Simulation summary

[r2SCAN meta-GGA] Mg2CuAu4 (I4/mmm): volume = 17.7 Å³/atom
[DFT (PBEsol)] Mg2CdHgTe4 (Pm): volume = 33.4 Å³/atom
[MACE-MPA-0 (machine-learned potential)] LiTiTe2 (P-3m1): volume = 23.6 Å³/atom
[optPBE-vdW] CoMoN2 (P63/mmc): volume = 9.7 Å³/atom
[r2SCAN meta-GGA] LiTiPtTl (F-43m): volume = 16.3 Å³/atom
[r2SCAN meta-GGA] Mg6CdO7 (Immm): volume = 9.9 Å³/atom
[DFT-LDA] SrAgIn2Sn (I4mm): volume = 25.3 Å³/atom
[DFT (PBEsol)] SrB2PtO6 (R-3), (11-20)-plane biaxial strain: +2%: volume = 11.7 Å³/atom
[HSE06 hybrid DFT] ReO3 (P4/mmm): volume = 12.9 Å³/atom; vs lab value: ReO3 (Pm-3m): volume = 13.02 Å³/atom (diffraction)
[DFT-LDA] K2Mg2PBi (P4mm): volume = 27.4 Å³/atom
[WC] KCaAs (P4/nmm): volume = 32.8 Å³/atom
[HSE06 hybrid DFT] LiRh6Si4 (P-6m2): volume = 13.8 Å³/atom
[SevenNet-0 (machine-learned potential)] Sc2LiCuO4 (R-3m), 2 + 2 superlattice: volume = 12.9 Å³/atom
[r2SCAN meta-GGA] delta′-NbN (P63/mmc), -1.6% uniaxial strain along [0001]: volume = 10.6 Å³/atom; vs lab value: unstrained NbN (P63/mmc): volume = 10.55 Å³/atom (diffraction)
[DFT (PBEsol)] BaLu2S4 (Fd-3m): volume = 27.8 Å³/atom; vs lab value: BaLu2S4 (Pnma): volume = 24.44 Å³/atom (293 K, diffraction)
[r2SCAN meta-GGA] Sn4HgSeTe4 (R3m): volume = 30.6 Å³/atom
[DFT (PBEsol)] CdMg3S2Te2 (Pm), (001)-plane biaxial strain: +1.5%: volume = 28.5 Å³/atom
[rSCAN] Ti2RuAl3 (P3m1): volume = 15.8 Å³/atom
[r2SCAN meta-GGA] YAuP2 (I-4m2): volume = 19.9 Å³/atom
[DFT (PBEsol)] VGeP (I4mm): volume = 13.2 Å³/atom
[r2SCAN meta-GGA] PtCu4 (I4/m): volume = 12.3 Å³/atom
[GFN1-xTB (tight binding)] ordered Ga0.25Al0.75As (P3m1): volume = 22.2 Å³/atom
[PET-MAD-S 1.6 (machine-learned potential)] ordered W0.75Mo0.25C (Amm2): volume = 10.5 Å³/atom
[PET-OMat-S (machine-learned potential)] NbCu2 (I4/mmm): volume = 14.0 Å³/atom
[PET-MAD-S 1.6 (machine-learned potential)] Zn2PbSiSbP3 (P1): volume = 23.3 Å³/atom
[DFT (PBEsol)] ZnCN2 (R-3m): volume = 10.5 Å³/atom; vs lab value: ZnCN2 (I-42d): volume = 13.16 Å³/atom (293 K, diffraction)
[HISS] MoNi (P4/mmm): volume = 12.6 Å³/atom
[r2SCAN meta-GGA] LaCr2Ge2C (P4/mmm): volume = 15.8 Å³/atom
[PBEsol+D3(BJ)] Mg5CdTeS2Se3 (Pmm2): volume = 19.8 Å³/atom
[BEEF-vdW] TaW2Ru2 (I4/mmm): volume = 16.0 Å³/atom
[B3LYP] K2ZnGeCl6 (R3): volume = 35.6 Å³/atom
[SG4] Ta4NiCo (I422): volume = 15.2 Å³/atom